Computed values

formula & space group & system & method & remark & longitudinal speed of sound in a polycrystal [km/s] & transverse speed of sound in a polycrystal [km/s] & elastic Debye temperature [K] & measured \\
\hline
MoC & P63/mmc & - & PBEsol & - & 7.288 & 3.376 & 498.4 & MoC (phase not stated): Debye temperature = 620 K \\
LiBa$_{2}$O$_{6}$I & Fm$\bar{3}$m & - & SevenNet-l3i5 (machine-learned potential) & - & 4.827 & 2.642 & 361.3 & - \\
MnSn & C2/m & - & PBEsol & - & 4.838 & 2.817 & 358.9 & - \\
CuNbO$_{3}$ & P2$_{1}$/c & - & PBEsol & - & 6.455 & 2.881 & 436.5 & - \\
MgTaRuCu & F$\bar{4}$3m & - & MACE-MPA-0 (machine-learned potential) & - & 4.657 & 2.063 & 279.6 & - \\
PaRu2In & Fm-3m & - & PBEsol & - & 4.199 & 1.402 & 181.3 & - \\
Ta$_{2}$MoRe & Fm$\bar{3}$m & - & MACE-MPA-0 (machine-learned potential) & - & 5.589 & 2.875 & 375.3 & - \\
Li2CaGe & Fm-3m & - & rev-vdW-DF2 & - & 5.129 & 3.135 & 395.5 & - \\
RuPd$_{3}$ & Pm$\bar{3}$m & - & MACE-MPA-0 (machine-learned potential) & - & 4.920 & 2.543 & 344.5 & - \\
Ba$_{2}$CoOsO$_{6}$ & I4/mmm & with the lattice vectors of Sr$_{2}$CoOsO$_{6}$ & PBEsol & - & 6.058 & 3.078 & 450.7 & - \\
TaRuFeTl & F-43m & - & MACE-MPA-0 (machine-learned potential) & - & 4.515 & 2.197 & 293.0 & - \\
body-centered cubic elemental tantalum & - & - & CHGNet 0.3.0 (machine-learned potential) & - & 3.755 & 1.282 & 164.6 & longitudinal speed of sound = 4.146 km/s (bcc, zero-pressure term of linear pressure relation), transverse speed of sound = 2.039 km/s (300 K, Hill average of single-crystal elastic constants), Debye temperature = 228 K (resistivity) \\
Mn$_{5}$Ni$_{7}$ & Cmmm & - & PBEsol & doubtful & 6.017 & 3.437 & 514.9 & - \\
YB6 & Pm-3m & - & SevenNet-l3i5 (machine-learned potential) & - & 8.037 & 3.613 & 565.8 & Debye temperature = 706 K (CaB6-type cubic, single crystal, calorimetric, low-temperature specific heat) \\
MnNi$_{2}$Li & Fm$\bar{3}$m & - & MACE-MPA-0 (machine-learned potential) & - & 5.195 & 2.746 & 401.1 & - \\
Cu$_{3}$Mg & Pm$\bar{3}$m & with the lattice vectors of Cu$_{3}$Ag & SevenNet-0 (machine-learned potential) & - & 4.448 & 2.095 & 295.7 & - \\